Calculated properties

With GLLB-SC, we obtain for antifluorite K<sub>2</sub>Se [Fm-3m, no. 225] (in the K<sub>2</sub>S lattice) (remark: doubtful) a hole eff. mass (directional harmonic avg.) of 3.246 m₀.

Calculations on NaNCO [R3m, no. 160] ((0001) biaxial strain, ε = -1%) with SevenNet-0 (machine-learned potential) yield an atomic volume of 15 Å³ per atom. In experiments on unstrained NaNCO (R3m), the volume is 13.93 Å³/atom (diffraction).

With r²SCAN, we obtain for layered LiNbO<sub>2</sub> (pressure: 8 GPa) a conduction-band effective mass of 1.50 m₀.

With WC, we obtain for TaW2 [I4/mmm] an electronic density of states near the Fermi level (within about 0.2 eV) of 0.381 states/eV per atom and a ⟨v<sub>F</sub>⟩ of 8.250 10⁵ m/s.